DFT results

compound, symmetry, system, experiment, method, remark, result
ordered In0.2Ga0.8Bi, #119, -, -, DFT-PBEsol, -, formation energy per atom 0.1 eV per atom
Hf2AuCu, #123, -, -, DFT-PBEsol, -, electronic DOS in a window of about ±0.2 eV centered on the Fermi energy 1.104 states/eV per atom; mean Fermi speed 2.759 10⁵ m/s; Voigt–Reuss–Hill shear modulus 23.70 GPa; isotropic Young's modulus in the Voigt–Reuss–Hill (VRH) scheme 67.56 GPa; elastic stiffness constant C11 161.2 GPa; elastic stiffness constant C12 145.6 GPa
YGaO2S, #99, -, -, QSGW, -, calculated minimum direct band gap 4.688 eV
In4GaAs3Sb2, Cm, -, -, SevenNet-l3i5+D3(BJ) (machine-learned potential), -, lowest zone-center optical phonon frequency (negative if imaginary) 31.87 cm-1
ordered Ge1.5Si1.5C, #25, -, -, DFT (LDA), -, cell volume per atom 15 Å3/atom
RuAsP, Pmn21, -, -, DFT (r2SCAN), -, electron effective mass 0.70 m_e
ordered InP0.5As0.5, #156, ε_biax = +1.2% in the (0001) plane, -, DFT (r2SCAN), -, lowest zone-center optical phonon frequency (negative if imaginary) 38.95 cm-1
CsHF, #12, at 1.5 GPa, -, hybrid DFT (HSE06), -, calculated band gap 7.3 eV
CoPt, #51, -, CoPt (P4/mmm): volume = 13.34 Å³/atom (diffraction), hybrid DFT (HSE06), -, cell volume per atom 14 Å3/atom
Cr6S, P-31m, -, -, PBEsol+DMFT, -, largest lasting magnetic moment of any d shell in the paramagnetic regime 0.507 μ_B; largest instantaneous d-shell moment m_inst 2.154 μ_B; mass enhancement m*/m 1.619
Ba3SeTe2, #71, -, -, r²SCAN+rVV10+SOC, doubtful, electron effective mass 0.39 m_e
H5NBr2, #44, at 4 GPa, -, DD-r²SCANH, "doubtful: the step to a band edge, which was taken from another method's bands, may not hold here", calculated band gap 7.6 eV